{"compound": "TiMo₃N₄", "space_group": "P3̄m1", "method": "SevenNet-l3i5 (machine-learned potential)", "volume [Å³ per atom]": 10.2}
{"compound": "rocksalt lithium bromide", "system": "applied [001]–[110] shear of +5.4%", "method": "PET-OMat-S (machine-learned potential)", "lowest optical phonon at the zone centre (negative if imaginary) [cm⁻¹]": 136.8}
{"compound": "NaPb₂LaTi₄O₁₂", "space_group": "P4̄2m", "method": "SevenNet-0 (machine-learned potential)", "formation energy [eV per atom]": -2.70}
{"compound": "ScGe₂SbS₅", "space_group": "P3m1", "method": "DFT (LDA)", "electron effective mass [electron masses]": 0.75}
{"compound": "NaSbS₂ (sodium antimony disulfide)", "space_group": "R3̄m", "observed": "NaSbS2 (alloy, Fm-3m): smallest direct gap = 2.0 eV (film, optical absorption)", "method": "HSE06@PBE", "theoretical smallest direct gap [eV]": 1.787}
{"compound": "RuWO₅", "space_group": "I4mm", "system": "applied [100]–[001] shear of +1.5%", "method": "DFT-PBE", "theoretical band gap [eV]": 0.00}
{"compound": "InGa₃Al₂N₆", "space_group": "Cm", "method": "PET-OMAD-S (machine-learned potential)", "volume [Å³ per atom]": 11.7}
{"compound": "Sr₂AsF", "space_group": "P4/mmm", "system": "-1% (001) biaxial strain", "method": "DFT (LDA)", "lowest optical phonon at the zone centre (negative if imaginary) [cm⁻¹]": -29.48}